First-principles data

When TiSi2O6 (C2) (-2% uniaxial strain along [010]) is calculated with DFT (PBEsol), the volume is 14.4 A^3/atom.
We ran LAK on ordered Ta0.5Nb0.5Ru (P4/mmm, no. 123) (-3.6% isotropic strain within the (001) plane) (remark: doubtful) and found that its density of states within about 0.2 eV of the Fermi energy is 0.681 states/eV per atom and its total energy per atom referenced to zero strain is 50.56 meV atom⁻¹.
When Hf2Ti3CN4 (C2/m, no. 12) is calculated with PET-OMat-S (machine-learned potential) (remark: without LO-TO splitting), the top zone-centre optical mode is 698 cm⁻¹.
When SrMgS2 (R-3m) (-1% uniaxial strain along [11-20]) is calculated with LAK, the total energy per atom referenced to zero strain is 0.613 meV atom⁻¹ and the uniaxial stress σ (positive in tension) is -0.807 GPa.
We ran rSCAN on HfSiC2 (P3m1, no. 156) (at the lattice parameters of TiSiC2) and found that its hole effective mass (harmonic mean over directions) is 2.490 m_e.
When KC (Immm) is calculated with DFT-LDA, the G_VRH is 8.62 GPa, the Hill Young's modulus EH is 23.41 GPa, the total energy with respect to the I41/acd structure is 2.250 meV atom⁻¹, the Poisson's ratio (Voigt–Reuss–Hill average) is 0.357 and the isotropic aggregate VP is 4.696 km/s.
We ran PET-OMAD-S (machine-learned potential) on Sc2PbS4 (Pnma, no. 62) and found that its volume is 20.9 A^3/atom. Experimentally, it has a volume of 21.40 Å³/atom (diffraction).
We ran HSE06@PBE on GaAlO3 (R-3) (-1.6% biaxial strain in the (0001) plane) and found that its theoretical smallest direct gap is 5.888 eV. In the lab, GaAlO3 (alloy, R-3c) shows a band gap of 6.45 eV (film, XPS energy-loss onset).
When CdSiCS (P3m1, no. 156) (ε_[0001] = -0.5%, uniaxial) is calculated with DFT (PBEsol), the volume is 15.4 A^3/atom.
When rutile (titania) is calculated with DFT (PBEsol), the energy difference ΔE relative to the anatase polymorph is 19.85 meV atom⁻¹.
When TiPt3Al8 (C222, no. 21) is calculated with DFT (PBE), the volume is 17.0 A^3/atom.
When rock-salt titanium mononitride is calculated with MS2, the density of states within about 0.2 eV of the Fermi energy is 0.398 states/eV per atom and the Fermi velocity averaged over the Fermi surface is 7.476 10⁵ m/s.
We ran MACE-MPA-0 (machine-learned potential) on CrCo2Al (Fm-3m, no. 225) (+0.5% isotropic strain within the (111) plane) and found that its volume is 11.7 A^3/atom.
We ran GFN1-xTB (tight binding) on ordered Si0.5Sn0.5 (F-43m, no. 216) and found that its volume is 27.5 A^3/atom.
When BaScBO3F2 (P-62c, no. 190) is calculated with r2SCAN meta-GGA (remark: without LO-TO splitting), the top zone-centre optical mode is 1260 cm⁻¹.
When B2 PtAl is calculated with LAK (remark: without LO-TO splitting), the top zone-centre optical mode is 210 cm⁻¹.
We ran PBE+U on Cr2W2O9 (Fddd, no. 70) and found that its ΔEf is -2.08 eV per atom.
We ran r²SCAN0 on ordered Sn0.25Si0.75O2 (Fmm2, no. 42) and found that its theoretical E_gap is 6.35 eV.
When Ge2C (P3m1, no. 156) is calculated with MACE-MPA-0 (machine-learned potential), the ΔEf is 0.47 eV per atom.
We ran DFT (PBE) on a sheet of HfSnS4 and found that its VBM depth below vacuum is 6.51 eV.
We ran HSE06@PBE on beta-gallium(II) selenide (+1.12% shear, axes [1-100] and [0001]) and found that its theoretical smallest direct gap is 1.598 eV. Experimentally, unstrained GaSe (P63/mmc) has a smallest direct gap of 1.97 eV (powder, diffuse reflectance).
We ran GFN1-xTB (tight binding) on Al5GaP6 (P31m, no. 157) (-1.6% isotropic strain within the (0001) plane) and found that its volume is 21.1 A^3/atom.
When Fe2PtNi (P2/m) (+1.5% uniaxial strain along [010]) is calculated with WC, the magnetization M is 1.65 Bohr magnetons per atom.
We ran SevenNet-0 (machine-learned potential) on ScSn2TaO6 (Pmm2) and found that its ΔEf is -2.35 eV per atom.
We ran PET-MAD-S 1.6 (machine-learned potential) on Au2P3 (C2/m, no. 12) (ε_[010] = +1.6%, uniaxial) and found that its total energy per atom referenced to zero strain is 1.653 meV atom⁻¹ and its uniaxial stress σ (positive in tension) is 1.719 GPa.
We ran PET-MAD-S 1.6 (machine-learned potential) on Cd2SbI (P4/mmm, no. 123) (remark: without LO-TO splitting) and found that its top zone-centre optical mode is 133 cm⁻¹.
When CrFe4B2Si (I4/mcm, no. 140) (at a pressure of 2.5 GPa) is calculated with DFT (PBE), the magnetization M is 0.74 Bohr magnetons per atom.
When HfWO5 (I4mm, no. 107) is calculated with WC, the ΔEf is -2.69 eV per atom.
We ran DFT (PBEsol) on Ti3Ru5 (Im-3m, no. 229) and found that its magnetization M is 0.18 Bohr magnetons per atom.
We ran PW91 on orthorhombic TiNiSi (Pnma) (+3% biaxial strain in the (001) plane) and found that its density of states within about 0.4 eV of the Fermi energy is 0.602 states/eV per atom.
We ran DFT (PBEsol) on SnGeCS (R3m) (at 8 GPa) and found that its volume is 17.1 A^3/atom.
We ran PBE0@PBE on AlGe2TaO6 (Fm-3m) (at 8 GPa) and found that its theoretical smallest direct gap is 3.766 eV.